formula & symmetry & case & functional & remark & result & experimental value \\
\hline
Cu3Si & P63/mmc & - & r2SCAN & - & V/N 11.6 A^3/atom & - \\
Sc$_2$PdCu$_2$ & I4/mmm, No. 139 & - & PBEsol & - & density of states within about 0.2 eV of the Fermi energy 0.451 states/eV per atom & - \\
SiGe$_4$C & P3m1, No. 156 & under 1.5 GPa & PBEsol & without LO-TO splitting & ω$_{max}$(Γ) 641 cm⁻¹ & - \\
RhSn2 & I4/mcm & +2% biaxial strain in the (110) plane & HSE06 & without LO-TO splitting & ω$_{max}$(Γ) 217 cm⁻¹ & - \\
CdZn$_5$S$_4$Se$_2$ & P3m1, No. 156 & - & HSE06 & - & electron effective mass 0.17 m_0 & - \\
SrHSBr & P63mc & - & PET-OMat-S (machine-learned potential) & - & lowest Γ-point phonon frequency excluding acoustic modes (imaginary reported as negative) 12.00 cm⁻¹ & - \\
CuGaSnTe4 & I-4 & on the lattice of CuAlSnTe4 & HSE06 & - & nearest-neighbor distance averaged over all atoms 2.646 angstrom; average distance from the Ga site to its 4 nearest neighbors 2.643 angstrom & - \\
lithium zinc iodide & Cmmm, No. 65 & - & r2SCAN & - & static dielectric constant κ 16.4 & - \\
AuBiOTe & Cmme & at 1.5 GPa & PBEsol & - & density of states within about 0.2 eV of the Fermi energy 0.024 states/eV per atom & - \\
CaAuZn2Ge & I4mm & - & r2SCAN+SOC & - & formation enthalpy -0.52 eV/atom & - \\
GaAl$_3$N$_4$ & P$\bar{4}$m2, No. 115 & (100) plane strained biaxially by +2%, remaining dimensions unchanged & GW (G0W0@r2SCAN) & - & calculated E$_g$ 4.55 eV & Al0.75Ga0.25N (alloy, wurtzite, P63mc): band gap 5.25 eV (film, 300 K, deep-UV photoluminescence) \\
vanadium disulfide & R3m, No. 160 & - & LDA & - & magnetization M 0.08 μ_B/atom & - \\